{"formula": "potassium hydroxide", "sg": "P2_1/c, no. 14", "xc": "HSE06 hybrid DFT", "static εr": 9}
{"formula": "Rb2PtH4", "sg": "I4/mmm", "xc": "r2SCAN meta-GGA", "D_calc [g/cm^3]": 4.20, "energy relative to competing phases [meV/atom]": -37, "cohesive energy Ec [eV per atom]": 2.84}
{"formula": "Br1 Cl1 Cs1 Li1", "sg": "P4/nmm, no. 129", "xc": "r2SCAN+rVV10", "formation enthalpy [eV per atom]": -2.0}
{"formula": "N2 Sc1 Ti1", "sg": "P4/mmm, no. 123", "xc": "r2SCAN meta-GGA", "net magnetic moment μ [Bohr magnetons per atom]": 0.0}
{"formula": "A15 Nb3Sn", "sg": "Pm-3n", "experimental value": "NbSn0.3333 (alloy, Pm-3n): formation enthalpy = -21.59 kJ/mol (298 K, Knudsen effusion mass spectrometry at high temperature)", "xc": "r2SCAN meta-GGA", "formation enthalpy [eV per atom]": -0.2}
{"formula": "Fe1 Ge2 Tc4 V1", "sg": "P4/mmm, no. 123", "xc": "DFT (PBE)", "largest local moment [μB]": 2.30, "Js [T]": 0.00, "absolute spin polarisation at the Fermi level [%]": 0.0, "energy change from FM to the most stable non-FM ordering [meV per magnetic atom]": -4}
{"formula": "Al1 O6 Sb1 Sr2", "sg": "R-3, no. 148", "xc": "r2SCAN meta-GGA", "D_calc [g/cm^3]": 5.94, "energy relative to competing phases [meV/atom]": -28, "cohesive energy Ec [eV per atom]": 5.46}
{"formula": "Ac1 Ca2 Cu3 O6", "sg": "P4/mmm, no. 123", "xc": "r2SCAN+rVV10", "net magnetic moment μ [Bohr magnetons per atom]": 0.0}